{"compound": "MgPbSeS", "space_group": "I4_1md", "method": "DFT-HSE06", "calculated band-gap energy [eV]": 1.67}
{"compound": "W2V2SSe7", "space_group": "P3m1", "system": "in the W2Mo2SSe7 lattice", "method": "HISS", "calculated band-gap energy [eV]": 0.00}
{"compound": "CoPd5", "space_group": "P-62m", "system": "+0.75% biaxial strain in the (10-10) plane", "method": "PBEsol+DMFT", "calculated band-gap energy [eV]": 0.00}
{"compound": "Cd5HgS4Se2", "space_group": "P-3m1", "method": "HISS", "remark": "doubtful", "calculated band-gap energy [eV]": 0.57}
{"compound": "GeSi4", "space_group": "I-4m2", "system": "at 0.5 gigapascals", "method": "GFN1-xTB (tight binding)", "calculated band-gap energy [eV]": 0.38, "experiment": "Si0.8Ge0.2 (alloy, amorphous): optical gap = 1.62 eV (film, hydrogenated (a-Si1-xGex:H), glow discharge)"}
{"compound": "TiCuB", "space_group": "Cmcm", "system": "-1.5% biaxial strain in the (001) plane", "method": "DFT-HSE06", "calculated band-gap energy [eV]": 0.00}
{"compound": "Ir4In4AlB", "space_group": "C2/m", "method": "N12", "calculated band-gap energy [eV]": 0.00}
{"compound": "AuAlS2", "space_group": "P3m1", "method": "r2SCAN+D4", "calculated band-gap energy [eV]": 1.54}
{"compound": "CsScSeTe", "space_group": "R3m", "method": "DFT-HSE06", "calculated band-gap energy [eV]": 1.80}
{"compound": "NaSnGaF6", "space_group": "P3", "system": "in the InSnGaF6 lattice", "method": "DFT-HSE06", "calculated band-gap energy [eV]": 5.31}
{"compound": "TaTi2SiC4", "space_group": "P3m1", "system": "-0.8% [0001] uniaxial strain", "method": "DFT-PBEsol", "calculated band-gap energy [eV]": 0.00}
{"compound": "Sr2IrGe", "space_group": "R3m", "system": "in the Sr2NiGe lattice", "method": "DFT-HSE06", "calculated band-gap energy [eV]": 0.00}
{"compound": "1T-TiTe2", "space_group": "P-3m1", "system": "sheared by +1.5% between the [1-100] and [0001] axes", "method": "HSE06+D3(BJ)", "calculated band-gap energy [eV]": 0.00, "experiment": "unstrained TiTe2 (P-3m1): band gap = 0 eV (metallic, no gap)"}
{"compound": "Ba4B2O6BrCl", "space_group": "P3m1", "method": "HLE16", "calculated band-gap energy [eV]": 5.19}
{"compound": "Pb5SnS6", "space_group": "P-3m1", "method": "DD-r2SCANH", "calculated band-gap energy [eV]": 0.67}
{"compound": "Sb4Se3", "space_group": "R-3m", "system": "+1% [1-100] uniaxial strain", "method": "DFT (LDA)", "calculated band-gap energy [eV]": 0.00}
{"compound": "RbTaSe2", "space_group": "P-6m2", "method": "DFT-PBEsol", "calculated band-gap energy [eV]": 0.52}
{"compound": "Zr2NbPd", "space_group": "P4/mmm", "method": "LDA+SOC", "calculated band-gap energy [eV]": 0.00}
{"compound": "alpha-Li2O", "system": "-4.5% (110) biaxial strain, out-of-plane dimension fixed", "method": "DFT-HSE06", "calculated band-gap energy [eV]": 6.74, "experiment": "unstrained Li2O (Fm-3m): band gap = 8.0 eV (single crystal)"}
{"compound": "Ga4AlP3Sb2", "space_group": "R3m", "method": "DFT-HSE06", "calculated band-gap energy [eV]": 0.36}
{"compound": "ZnAlNO", "space_group": "Pmc2_1", "method": "SCAN", "calculated band-gap energy [eV]": 2.45}
{"compound": "Rb2MgGeTe4", "space_group": "I-42m", "system": "under biaxial strain of +1.6% in the (100) plane", "method": "DFT (LDA)", "calculated band-gap energy [eV]": 0.77}
{"compound": "SO2Cl2", "space_group": "Fdd2", "system": "at 2 gigapascals", "method": "DD-r2SCANH", "calculated band-gap energy [eV]": 7.60}
{"compound": "Ba2CuO4", "space_group": "I4/mmm", "method": "DFT-HSE06", "calculated band-gap energy [eV]": 0.00}